compound & space group & case & functional & remark & result & measured \\
\hline
K2TeOF4 & Cmcm & at 1.5 GPa & PBE+D3 & - & mean electron mass 1.86 electron masses & - \\
Ni2SiO4 spinel & - & spins ferromagnetic & PBEsol+U & - & largest spin moment on one atom 1.699 μB & Ni2SiO4 (Pnma): ordered moment 2.08 μB (for Ni, 2 K, neutron powder diffraction) \\
rock-salt CdS & - & - & HSE06 & - & computed smallest direct gap 2.421 eV & CdS (hexagonal, P63mc): band gap 2.42 eV \\
HfZrSe4 & P-4m2 & - & PBEsol & - & lowest optical phonon at the zone centre (negative if imaginary) -51.51 cm⁻¹ & - \\
FeCo3 & P4/mmm & - & r2SCAN & - & density of states within about 0.2 eV of the Fermi level 0.677 states/eV per atom; mean Fermi velocity 4.310 10⁵ m/s; spin polarisation near the Fermi level -65.08 %; largest spin moment on one atom 2.815 μB & - \\
CdGeNAs & P3m1 & at 3 GPa & PBE & - & lattice constant a 3.751 Å; lattice constant c 6.339 Å; density 5.890 g/cm³; mean distance to the nearest neighbour 2.096 Å; shortest distance from Cd to its first shell of neighbours 2.258 Å; longest distance from Cd to its first shell of neighbours 2.258 Å & - \\
Sr2ZrSnO6 & P4/mbm & - & HSE06@PBE & - & computed smallest direct gap 4.303 eV & - \\
Na2CaH2Cl2 & P4/mmm & - & r2SCAN+D3(BJ) & doubtful: it includes the strain energy of another functional's geometry & energy of formation -1.3 eV per atom & - \\
GdPtHgMg & F-43m & - & PBEsol & - & net moment 1.8 μB per atom & - \\
RbMg2AsSe & I-4m2 & - & LDA (VWN) & - & computed smallest direct gap 0.599 eV & - \\
HfZr2AlN4 & Pmm2 & - & PBEsol & - & density of states within about 0.2 eV of the Fermi level 0.250 states/eV per atom & - \\
YScTa2O8 & P2 & -0.75% biaxial strain in the (010) plane & r2SCAN & - & lattice constant a 4.936 Å; lattice constant b 5.730 Å; lattice constant c 5.162 Å; density 7.105 g/cm³; mean distance to the nearest neighbour 1.963 Å; shortest distance from O to its first shell of neighbours 1.885 Å & - \\
InGaS2 & I222 & - & PBEsol & - & volume 22 Å³ per atom & - \\
TaMo2S3Se3 & P3m1 & - & PBE+D3(BJ) & - & energy of formation -0.9 eV per atom & - \\
Ga4SeS3 & P3m1 & - & r2SCAN+D3(BJ) & - & computed smallest direct gap 1.802 eV & - \\
W2GeSi3 & Amm2 & -1.5% biaxial strain in the (001) plane & PBEsol & - & longest distance from Si to its first shell of neighbours 2.717 Å; strain normal to the (001) plane 0.638 % & - \\
Cu2O & Pn-3m & - & GW (G0W0@PBE) & doubtful: the result may have an error that comes from the set-up or the analysis & computed smallest direct gap 0.803 eV & band gap 2.1 eV (298 K) \\
Sn2Si3Ge5 & I-4m2 & +3% biaxial strain in the (100) plane & WC & - & energy relative to the unstrained cell 17.34 meV/atom; mean in-plane stress, positive in tension 3.465 GPa & - \\
Bi2O3 & Fd-3m & - & r2SCAN+rVV10 & - & volume 17 Å³ per atom & Bi2O3 (P-421c): volume 16.91 Å³/atom (diffraction) \\
AuBiCl4 & Cmmm & at 1.5 GPa & r2SCAN+D3(BJ) & - & volume 27 Å³ per atom & - \\
gray selenium (Se) & - & -0.75% uniaxial strain along [11-20] & r2SCAN+rVV10 & doubtful: it relaxed to a cell whose proportions differ from the given one's by over 8% & hole mass (harmonic mean over directions) 0.371 m_e; energy relative to the unstrained cell 0.083 meV/atom; uniaxial stress, positive in tension -0.093 GPa & unstrained Se (trigonal, P3121): hole mass 1.4 m_e (density-of-states) \\
Ta2MoReS8 & Cm & -1.2% biaxial strain in the (100) plane & r2SCAN+D3(BJ) & - & lattice constant a 12.39 Å; lattice constant b 3.203 Å; lattice constant c 11.04 Å; density 6.902 g/cm³; mean distance to the nearest neighbour 2.404 Å; shortest distance from S to its first shell of neighbours 2.377 Å & - \\
D022 MoAl3 & - & - & PBEsol & - & density of states within about 0.2 eV of the Fermi level 0.757 states/eV per atom; mean Fermi velocity 3.126 10⁵ m/s; elastic constant C11 165.7 GPa; elastic constant C12 189.2 GPa; elastic constant C13 84.15 GPa; elastic constant C33 269.1 GPa & - \\
W2MoSnS8 & P-6m2 & - & rev-vdW-DF2 & - & density 6.096 g/cm³; mean distance to the nearest neighbour 2.461 Å; lattice constant a 3.275 Å; lattice constant c 24.60 Å; mean distance from the Sn site to its 6 nearest neighbours 2.525 Å & - \\